[LDA] Ni₂TlSe₂ (I4/mmm, tetragonal): D(E) averaged from about 0.2 eV below to about 0.2 eV above EF = 1.009 states/eV per atom
[PBE+D3(BJ)] MoReS4 (P-6m2): D(E) averaged from about 0.2 eV below to about 0.2 eV above EF = 0.561 states/eV per atom
[optB88-vdW] β-Bi₂Pd, under uniaxial strain of -1.2% in the [110] direction: D(E) averaged from about 0.2 eV below to about 0.2 eV above EF = 0.423 states/eV per atom, average band velocity magnitude at EF = 8.426 10⁵ m/s, strain energy = 0.619 meV/atom, uniaxial normal stress (compression negative) = -0.603 GPa
[SCAN] Zn₃B₂Ge₃C₂ (P6̄m2, hexagonal): D(E) averaged from about 0.2 eV below to about 0.2 eV above EF = 0.184 states/eV per atom
[r2SCAN] Nb₅S₈, 2D sheet (remark: doubtful): D(E) averaged from about 0.2 eV below to about 0.2 eV above EF = 0.324 states/eV per atom
[MS2] Ag₃Cu₂NiSn₂ (Pmm2, orthorhombic): D(E) averaged from about 0.2 eV below to about 0.2 eV above EF = 0.332 states/eV per atom
[PBEsol] In₂CuSn (Pm, monoclinic): D(E) averaged from about 0.2 eV below to about 0.2 eV above EF = 0.363 states/eV per atom, average band velocity magnitude at EF = 8.915 10⁵ m/s
[r2SCAN] MgTlGe (P6₃mc, hexagonal): D(E) averaged from about 0.2 eV below to about 0.2 eV above EF = 0.388 states/eV per atom
[PBE] Cr₃Mn₃Zn₂C₂ (P4mm, tetragonal): D(E) averaged from about 0.2 eV below to about 0.2 eV above EF = 0.984 states/eV per atom, electron spin polarization in an energy window around EF = 23.37 %, highest spin magnetic moment among all atomic sites = 2.461 Bohr magnetons
[AM05] rock-salt yttrium monobismuthide: D(E) averaged from about 0.2 eV below to about 0.2 eV above EF = 0.154 states/eV per atom, average band velocity magnitude at EF = 7.489 10⁵ m/s
[PBEsol] B2 SmCd: D(E) averaged from about 0.2 eV below to about 0.2 eV above EF = 4.360 states/eV per atom, average band velocity magnitude at EF = 0.839 10⁵ m/s, electron spin polarization in an energy window around EF = 87.25 %, highest spin magnetic moment among all atomic sites = 5.506 Bohr magnetons
[PBEsol] Ni (Fm-3m), at 6 GPa: D(E) averaged from about 0.2 eV below to about 0.2 eV above EF = 1.583 states/eV per atom, average band velocity magnitude at EF = 2.987 10⁵ m/s, electron spin polarization in an energy window around EF = -79.12 %, highest spin magnetic moment among all atomic sites = 0.655 Bohr magnetons, direction-averaged ωp = 7.486 eV, orientation-averaged ρλ product = 3.795 10⁻¹⁶ Ω m²; vs expt.: Ni (Fm-3m): product of resistivity and mean free path 18.3 10⁻¹⁶ Ω m² (film, 295 K, by Fuchs' model, Fuchs-Sondheimer fit of resistivity against thickness); Ni (Fm-3m) at ambient pressure: ordered moment 0.6 μB (for Ni, reduced to saturation at 0 K), plasma energy 4.9 eV
[PBE+D3(BJ)] TaSnS₂Se₂ (C2/m, monoclinic), at the lattice parameters of TaPtS₂Se₂: D(E) averaged from about 0.2 eV below to about 0.2 eV above EF = 0.337 states/eV per atom
[r2SCAN] In₃GaSe₄ (Cmmm, orthorhombic), at the lattice parameters of In₃GaTe₄: D(E) averaged from about 0.2 eV below to about 0.2 eV above EF = 0.325 states/eV per atom
[r2SCAN] Nb₅Al₂C₃ (R3̄m, rhombohedral): D(E) averaged from about 0.2 eV below to about 0.2 eV above EF = 0.289 states/eV per atom
[PBEsol] anti-CdI2-type ditantalum carbide (remark: doubtful: the k-mesh, or the interpolation on it, may be too coarse): D(E) averaged from about 0.2 eV below to about 0.2 eV above EF = 0.234 states/eV per atom, average band velocity magnitude at EF = 4.018 10⁵ m/s